Computed values

- GaNi$_3$Mn (#15): LDA calculated band gap 0.00 eV
- HfSi6C7 (Imm2): evGW@r2SCAN calculated band gap 1.60 eV
- Na$_3$KH$_4$S$_4$ (#1): GW (G0W0 from HSE06) calculated band gap 5.93 eV
- (100)-oriented SnGaCu$_2$La surface (#129), 4.4 Å film: r²SCAN calculated band gap 0.00 eV
- (010)-oriented Rb$_2$HOBr surface (#11), 6.6 Å film: r²SCAN calculated band gap 3.54 eV
- (110)-oriented SnCuRhTi surface (#216), 8.8 Å film: HSE calculated band gap 0.00 eV
- tetragonal calcium titanate (#140): GW (G0W0 from HSE06) calculated band gap 4.37 eV; vs experimental value: CaTiO3 (orthorhombic perovskite, Pnma): band gap = 3.5 eV
- (010)-oriented Ni$_5$Mn surface (#65), 20.9 Å film: HSE calculated band gap 0.00 eV
- cadmium oxide (CdO), (110) surface slab, about 11 Å thick: MS0 calculated band gap 0.26 eV
- (10$\bar{1}$0)-oriented Cr$_4$Mo$_3$V$_2$ surface (#164), 7.3 Å film: HSEsol calculated band gap 0.00 eV
- LuLaO$_2$Te (#107): B3PW91 calculated band gap 2.52 eV
- (100)-oriented SnInMg$_2$Sr surface (#107), 4.7 Å film: r²SCAN calculated band gap 0.00 eV
- HfZrVS6 (Cm), sheet, 1 layer: r2SCAN+D3(BJ)-ATM calculated band gap 0.32 eV
- MgHg2Te3 (Imm2), (010) surface, 13.8 Å film: GGA-PBEsol calculated band gap 0.86 eV
- tin(II) monofluorophosphate (SnPO$_3$F) (#14): vdW-DF-cx calculated band gap 3.01 eV
- ordered RuGe$_{0.5}$Si$_{0.5}$ (#4): HSE calculated band gap 0.65 eV; vs experimental value: RuGe0.5Si0.5 (alloy, P213): band gap = 0.2 eV (electrical transport)